Computed values

Cs2SrAu2Bi2(101) surface in I41/amd, tetragonal by r²SCAN+rVV10 => work function φ 2.4 eV
LaTaCuSi in I41/amd by r2SCAN => net spin moment 0.0 μ_B/atom
YMoAlC in P21/m, monoclinic by r2SCAN => mass density 5.66 g/cm³, ΔE vs. competing phases 98 meV atom⁻¹, atomisation energy per atom 5.61 eV/atom, electronic DOS g(EF) 0.43 per eV per atom
CsAgFeCrV2O9 in P21/m, monoclinic by r²SCAN+U (remark: the magnetic order is undecided) => max. atomic moment 3.94 Bohr magnetons, Js 0.10 T, energy of the lowest non-ferromagnetic order relative to the ferromagnetic state -9 meV per magnetic atom
θ-TaN in P-6m2, no spin by r2SCAN => formation enthalpy -1.3 eV/atom [observed: TaN (hexagonal): formation enthalpy -251 kJ/mol (298 K)]
FePTe in P21/c by r2SCAN => atomic volume 17 A^3/atom
Li5Al2CrNb2O10 in R-3m, rhombohedral by r2SCAN => formation enthalpy -2.7 eV/atom
GeV3OS4 in P-1, triclinic by r²SCAN+rVV10 => max. atomic moment 1.88 Bohr magnetons, Js 0.00 T, energy of the lowest non-ferromagnetic order relative to the ferromagnetic state -49 meV per magnetic atom
Mn2Ir in Cmcm, orthorhombic by r2SCAN => mass density 12.10 g/cm³, atomisation energy per atom 4.94 eV/atom, electronic DOS g(EF) 0.447 per eV per atom
hexagonal MnTe by r²SCAN+rVV10 => atomic volume 24 A^3/atom [observed: volume 25.25 Å³/atom (diffraction)]
Lu2SnO4 in C2/c, monoclinic by r²SCAN+rVV10 => atomic volume 14 A^3/atom
Mg3Ru2In5 in R-3m, rhombohedral by r2SCAN => mass density 5.97 g/cm³, ΔE vs. competing phases 35 meV atom⁻¹, atomisation energy per atom 3.13 eV/atom, electronic DOS g(EF) 0.44 per eV per atom